| formula | symmetry | system | functional | remark | result | measured |
|---|---|---|---|---|---|---|
| Mn1 O8 Sc2 Te1 | Cmmm | - | TASK | - | largest spin moment on one atom 3.147 μB | - |
| Cd1 Cl6 Mn1 Na2 | R3 | - | BLYP | - | largest spin moment on one atom 4.479 μB | - |
| huntite-type TmAl₃B₄O₁₂ | - | - | r2SCAN+SOC | doubtful | largest spin moment on one atom 1.872 μB; largest orbital moment on one atom, in size 1.054 μB | - |
| Cl4 Pa1 | I4₁/amd | (001) facet, 7.5 Å slab | HISS | - | largest spin moment on one atom 0.914 μB | - |
| Cl2 H4 Mn1 S2 | C2/m | - | SCAN | - | largest spin moment on one atom 4.508 μB | - |
| CrPS3Te | C2/m | sheet, 2 layers | HISS | - | largest spin moment on one atom 3.042 μB | - |
| As2 Co1 La1 | C2/m | Fe_Co defect, 1 of 8 replaced | r2SCAN | - | largest spin moment on one atom 2.868 μB | - |
| Mg4 O5 V1 | I4/m | - | PBEsol+U | not the ground state | largest spin moment on one atom 2.664 μB | - |
| MnBiNbO5 | P1 | - | WC | - | largest spin moment on one atom 4.510 μB | - |
| Ag1 Cl6 Cr1 Tl2 | C2/m | (010) facet, 6.9 Å slab | HSE06 | - | largest spin moment on one atom 2.832 μB | - |
| LiCr2IO6 | R3 | - | PBEsol | doubtful | largest spin moment on one atom 2.745 μB | - |
| ZnCuMo2O8 | P-1 | - | HSE06 | - | largest spin moment on one atom 0.738 μB | - |
| Co3 Ru2 | Immm | (001) facet, 12.6 Å slab | HISS | - | largest spin moment on one atom 2.368 μB | - |
| Ba1 O6 Ru1 Sb1 | P312 | - | r2SCAN | - | largest spin moment on one atom 2.048 μB | - |
| Ni3 O8 V2 | Cmce | - | AK13 | - | largest spin moment on one atom 1.618 μB | ordered moment = 2.28 μB (single crystal, for Ni, 0.1 K, single-crystal neutron diffraction) |
| VO3 | C2/m | - | rVV10 | - | largest spin moment on one atom 0.624 μB | - |
| NiSeO3 | Pnma | - | LDA | not the ground state | largest spin moment on one atom 1.553 μB | ordered moment = 2.11 μB (for Ni, 2.3 K, neutron powder diffraction) |
| V2CoNiSi2 | P-4m2 | - | optPBE-vdW | doubtful | largest spin moment on one atom 0.000 μB | - |
| ScCrO4 | I41/amd | (110) surface, 4.8 Å film | PBEsol+SOC | - | largest spin moment on one atom 0.880 μB; largest orbital moment on one atom, in size 0.015 μB | - |
| Br6 Cs2 U1 | Fm3̄m | V_Cs⁰ defect, 36-atom simulation cell | PBEsol+U | doubtful: the cells may be in different spin or electronic states, so their differences needn't come from the stated change | largest spin moment on one atom 1.880 μB | - |
| B1 O5 P1 Sr1 | P3₁21 | Hᵢ⁰ defect, 24-atom simulation cell | mBEEF | doubtful: differences from other cells or methods may come from unequal k-meshes, smearings or other settings | largest spin moment on one atom 0.378 μB | - |
| F2 O1 V1 | Imm2 | 2D sheet, 3 layers thick | BEEF-vdW | - | largest spin moment on one atom 1.043 μB | - |
| Fe2 Ru2 V3 | - | (0001) thin film, slab thickness of about 12 Å, indexed in the ordered cell, Fe atoms nearest the surface replaced with Cu | r2SCAN | doubtful | largest spin moment on one atom 2.566 μB | - |
| VO | R-3m | (11-20) surface, 5.3 Å film | r2SCAN | doubtful | largest spin moment on one atom 1.906 μB | - |
| As1 Ni1 O4 | I4₁md | (100) facet, 9.3 Å slab | r2SCAN+rVV10 | - | largest spin moment on one atom 1.259 μB | - |
| rhombohedral BiFeO₃ | R3c | - | MS0 | - | largest spin moment on one atom 3.983 μB | ordered moment = 3.9 μB (for Fe, give or take 0.2, including the spin that spreads onto neighbouring oxygen, at 5 K, by inelastic neutron scattering, on a single crystal) |
| Ni2GeO4 | Fd-3m | - | r2SCAN+rVV10 | - | largest spin moment on one atom 1.679 μB | ordered moment = 2.2 μB (spinel, for Ni, neutron diffraction) |
| gamma-VH2 | Fm-3m | Sn substituting for V, 1 in 16 | PBEsol | doubtful: the result may have an error that comes from the set-up or the analysis | largest spin moment on one atom 0.235 μB | - |
| CrSeI | Pmmn | sheet, 1 layer | HLE17 | - | largest spin moment on one atom 3.597 μB | - |
| CaMnF6 | C2/m | (100) surface, 11.7 Å film | HSE06 | - | largest spin moment on one atom 2.641 μB | - |
| Ta2VO6 | P42/mnm | - | vdW-DF2 | not the ground state | largest spin moment on one atom 2.393 μB | - |
| monoclinic FeAsO₄ | - | (001) facet, 11.0 Å slab | HISS | not the ground state | largest spin moment on one atom 4.168 μB | - |